First-principles data

With LAK, we obtain for half-Heusler TiPtGe [F-43m] (remark: without LO-TO splitting) a top zone-centre optical mode of 254 cm^-1.

With rev-vdW-DF2, we obtain for orthorhombic WSeTe [Pnnm] a unit-cell parameter a of 5.890 Å, a b lattice parameter of 13.77 Å, a cell parameter along the c axis of 3.417 Å, a ρ of 9.354 g/cm3 and an average nearest-neighbor distance of 2.608 Å.

With LDA, we obtain for hexagonal MoN [P6<sub>3</sub>/mmc] (+2% biaxial strain in the (0001) plane, other dimensions held) a DOS near E<sub>F</sub> (about ±0.2 eV) of 0.397 states/eV per atom, a strain energy of 20.70 meV atom⁻¹ and a mean in-plane stress σ<sub>∥</sub> (positive = tensile) of 16.39 GPa.

Calculations on HfSi2 [P6/mmm] with rev-vdW-DF2 yield a DOS near E<sub>F</sub> (about ±0.2 eV) of 0.533 states/eV per atom, a Fermi-surface average of v<sub>F</sub> of 7.354 10⁵ m/s and an E − E(Cmcm) of 427.0 meV atom⁻¹.

Calculations on VNiSi [F-43m] with PBE yield a magnetic moment per atom of 0.3 μB per atom.

Calculations on rhombohedral In<sub>2</sub>S<sub>3</sub> [R-3c] (+2% biaxial strain in the (10-10) plane, other dimensions held) with PBE yield a strain energy of 7.836 meV atom⁻¹ and a mean in-plane stress σ<sub>∥</sub> (positive = tensile) of 2.706 GPa.

With r2SCAN+D3(BJ), we obtain for orthorhombic ordered Si<sub>0.5</sub>Sn<sub>0.5</sub>O<sub>2</sub> [Cmmm] an average volume per atom of 10 Å3/atom.

Calculations on trigonal ordered In<sub>0.5</sub>Ga<sub>0.5</sub>N [P3m1] (+2% biaxial strain in the (0001) plane, other dimensions held) with GFN1-xTB (tight binding) (remark: without LO-TO splitting) yield a top zone-centre optical mode of 444 cm^-1.

Calculations on monoclinic Al<sub>4</sub>ZrBaGe<sub>4</sub> [P2/m] (-0.5% biaxial strain in the (001) plane) with PET-OMAD-S (machine-learned potential) yield a strain energy of 0.312 meV atom⁻¹ and a mean in-plane stress σ<sub>∥</sub> (positive = tensile) of -0.480 GPa.

Experimentally, unstrained PtSe2 (P-3m1) has a volume of 20.18 Å³/atom (diffraction). With PBE+D3(BJ), we obtain for 1T-PtSe<sub>2</sub> (+2% biaxial strain in the (0001) plane) an average volume per atom of 20 Å3/atom.

Calculations on monoclinic ordered Sn<sub>0.375</sub>Si<sub>0.625</sub> [Pm] with PET-OMat-S (machine-learned potential) yield a lowest optical-branch frequency at the BZ center (negative for an imaginary mode) of 12.29 cm^-1.

Calculations on Pb3ZrTi2O9 [P4mm] (+1.5% biaxial strain in the (001) plane, other dimensions held) with SevenNet-l3i5 (machine-learned potential) yield a strain energy of 4.909 meV atom⁻¹ and a mean in-plane stress σ<sub>∥</sub> (positive = tensile) of 3.488 GPa.

With PBEsol, we obtain for an ultrathin sheet of SnSeTe a unit-cell parameter a of 3.907 Å, an average nearest-neighbor distance of 2.795 Å, a z<sub>max</sub> − z<sub>min</sub> of the atomic positions of 3.388 Å, a shortest Sn–X distance (X in the first shell) of 2.738 Å and a distance from tin to the furthest atom in its first coordination sphere of 2.908 Å.

With PET-OMat-S (machine-learned potential), we obtain for orthorhombic Ga<sub>4</sub>As<sub>3</sub>Bi [Pmm2] an enthalpy of formation of -0.2 eV/atom.

Calculations on HfTi3Si4 [Pm] (-1% biaxial strain in the (001) plane) with PBEsol yield a DOS near E<sub>F</sub> (about ±0.2 eV) of 0.291 states/eV per atom, a strain energy of 2.825 meV atom⁻¹ and a mean in-plane stress σ<sub>∥</sub> (positive = tensile) of -2.983 GPa.

Calculations on ZnSnO2 [P4mm] with rev-vdW-DF2 yield an average volume per atom of 16 Å3/atom.

With PBEsol, we obtain for Hf1 O7 Ti1 Y2 [Cm] (remark: doubtful: it includes the strain energy of another functional's geometry) an enthalpy of formation of -3.4 eV/atom.

With PBEsol, we obtain for monoclinic TaLaSn<sub>2</sub>O<sub>6</sub> [C2/m] an average volume per atom of 15 Å3/atom.

Calculations on tetragonal Al<sub>3</sub>RhRu<sub>5</sub>Ti<sub>3</sub> [P4mm] with revPBE yield a calculated band gap of 0.0 eV.

In the lab, unstrained Ta2O5 (phase not stated) shows a band gap of 4.1 eV (approximate value). Calculations on orthorhombic Ta<sub>2</sub>O<sub>5</sub> [Cmmm] (+1.5% biaxial strain in the (001) plane) with HSE06@PBE yield a calculated band gap of 3.9 eV.

Calculations on BiCl [C2/m] with r2SCAN+D3(BJ) yield a ρ of 6.487 g/cm3, an average nearest-neighbor distance of 2.830 Å, a unit-cell parameter a of 12.76 Å, a b lattice parameter of 4.165 Å, a cell parameter along the c axis of 9.981 Å and an angle between the a and c axes of the conventional cell of 109.3 °.

Calculations on tetragonal ordered GaP<sub>0.5</sub>Sb<sub>0.5</sub> [P-4m2] (+2% biaxial strain in the (001) plane) with PBE+D3(BJ) (remark: without LO-TO splitting) yield a top zone-centre optical mode of 319 cm^-1.

Calculations on trigonal ordered HfSe<sub>0.5</sub>Te<sub>1.5</sub> [P3m1] with r2SCAN+rVV10 yield a DOS near E<sub>F</sub> (about ±0.2 eV) of 0.173 states/eV per atom.

Calculations on CdHgZn2S4 [P3m1] with Stillinger-Weber (force field) yield a shear modulus (VRH average) of 33.16 GPa, an isotropic Young's modulus in the Voigt–Reuss–Hill (VRH) scheme of 87.77 GPa, an elastic stiffness c11 of 134.2 GPa, an elastic stiffness c12 of 59.72 GPa, an elastic stiffness c13 of 56.53 GPa and an elastic stiffness c33 of 131.9 GPa.